Simulation summary

crystal, space group, case, functional, remark, result, observed
Ba2GeSe2Te2, P21/m, -, r²SCAN, -, ΔH_f -1.45 eV/atom, -
CuPt-ordered Ga2PAs, R3m, "(11-20) surface, 5.9 Å film", r²SCAN, -, surface energy σ 0.85 J m⁻², -
Al, -, "slab cut parallel to the (0001) plane, thickness ≈ 12 Å, Ni substituted for the outermost Al", GGA-PBE, -, calculated band gap 0.00 eV, -
Ba2TiVS6, P-3m1, -, SevenNet-0 (machine-learned potential), -, ΔH_f -1.54 eV/atom, -
CdTeMoO6, P-421m, -, r²SCAN, -, m_e* 1.57 m₀, -
InAlP2, P-4m2, "V_P^{0} (next to 4 Al), 32-atom supercell, referenced to the pure elements", PET-OMat-S (machine-learned potential), -, formation energy E_f 3.82 eV, -
Nb4S5Te3, Cm, -, r2SCAN+D3(BJ), -, density of states within about 0.4 eV of the Fermi energy 0.657 states/eV per atom, -
CaCu5-type LaCo5, -, -, LDA, -, magnetization M 1.05 μB per atom, saturation moment per atom 1.18 μB (CaCu5 type)
Pb3ZrTi2O9, Pm, "Bi substituting for Pb (4-fold site), 1 in 6", GGA-PBEsol, -, length of lattice vector a 5.777 Å; b-axis lattice constant 3.986 Å; cell length c 8.946 Å; average bond length at the dopant site (4 nearest neighbors) 2.314 Å; volume change per atom 0.216 %, -
Pa3Sb4, I-43d, -, LAK, doubtful: it includes the strain energy of another functional's geometry, ΔH_f -0.56 eV/atom, -
Si, -, -, HSE06, -, calculated band gap 1.14 eV, band gap 1.09 eV (pure)
MgCdS2, P3m1, -, r²SCAN, doubtful: it includes the strain energy of another functional's geometry, ΔH_f -1.22 eV/atom, -
SiO2, Cc, -, LDA, -, ΔH_f -3.14 eV/atom, "formation enthalpy -907.4 kJ/mol (298.15 K, assessed thermochemical data)"
Zr2Se3S, Cm, "ultrathin sheet, number of layers: 2", PBE+D3(BJ), -, conduction band minimum below the vacuum level 5.29 eV, -
H2CdO2, P-3m1, "F substituting for O, under -1.6% of biaxial strain in the (0001) plane (on the ordered crystal's own axes), 1 in 12", PBE+D3(BJ), -, length of lattice vector a 3.497 Å; cell length c 4.760 Å; average distance from the dopant site to its nearest neighbor 1.591 Å; volume change per atom 2.473 %, -
TaNb2CN2, P3m1, "F_C, 1 out of 4", PET-MAD-S 1.6 (machine-learned potential), -, substitutional energy -1.47 eV, -
AuPt, P4/mmm, "(110) surface, 9.9 Å film", GGA-PBEsol, -, surface energy σ 1.67 J m⁻², -
TiZrNTe2, R3m, -, PBE+D3(BJ), -, density of states within about 0.2 eV of the Fermi energy 0.400 states/eV per atom; Hill shear modulus 23.80 GPa; Hill Young's modulus E_H 63.47 GPa; elastic stiffness constant C11 150.0 GPa; elastic stiffness constant C12 87.13 GPa; elastic stiffness constant C13 23.08 GPa, -
TaNbSb2, Imm2, -, PET-OMat-S+D3(BJ) (machine-learned potential), -, ΔH_f -0.08 eV/atom, -
Cu2Al3, P-3m1, "(10-10) surface plane, film 14.4 angstroms in thickness", GGA-PBE, "doubtful: the k-mesh, or the interpolation on it, may be too coarse", density of states within about 0.2 eV of the Fermi energy 0.330 states/eV per atom, -
GeBi2Te4, R-3m, "Br_Te (3-fold site), 1 out of 16", r2SCAN+rVV10, -, length of lattice vector a 4.364 Å; cell length c 41.46 Å; average bond length at the dopant site (3 nearest neighbors) 3.100 Å; volume change per atom -0.101 %, -
HfSiTe, P4/nmm, -, WC, -, density of states within about 0.2 eV of the Fermi energy 0.244 states/eV per atom, -
alpha-LiAlO2, R-3m, "(11-20) surface plane, film 7.0 angstroms in thickness", GGA-PBEsol, -, conduction band minimum below the vacuum level 2.39 eV, -
FeCo2Ni4, R-3m, -, MACE-MPA-0 (machine-learned potential), -, compression modulus 197 GPa, -
FeB, -, "slab cut parallel to the (001) plane, thickness ≈ 8 Å, Ni substituted for the outermost Fe", GGA-PBEsol, -, density of states within about 0.2 eV of the Fermi energy 0.692 states/eV per atom; spin polarization P close to the Fermi level -37.79 %; highest spin moment of any atom 1.702 Bohr magnetons, -
Al3GaBAs5, R3m, -, GFN1-xTB (tight binding), -, volume 20.8 Å³ per atom, -
bcc Ta, -, -, GGA-PBE, -, density of states within about 0.2 eV of the Fermi energy 1.352 states/eV per atom; mean magnitude of the group velocity on the Fermi surface 5.856 10⁵ m/s, -
GaP, R-3m, "(0001) surface plane, film 6.4 angstroms in thickness", GGA-PBE, -, conduction band minimum below the vacuum level 3.20 eV, GaP (F-43m): electron affinity 4 eV (300 K)
HfZrN2, P-6m2, -, PET-MAD-S 1.6 (machine-learned potential), -, minimum optical phonon frequency ω_min at the Γ point (imaginary modes negative) 154.3 cm⁻¹, -
GaSb, P3m1, "Cd_Ga, 1 out of 18", GGA-PBE, -, length of lattice vector a 4.389 Å; cell length c 7.246 Å; average bond length at the dopant site (4 nearest neighbors) 2.789 Å; volume change per atom 0.494 %, -
WMoS4, Pm, "sheet, 2 layers", PBE+D3(BJ), doubtful, ionization potential 5.37 eV, -
Bi2GeO5, Cmc21, "V_Bi^{0}, 32-atom supercell, referenced to the pure elements", GGA-PBEsol, -, formation energy E_f 6.73 eV, -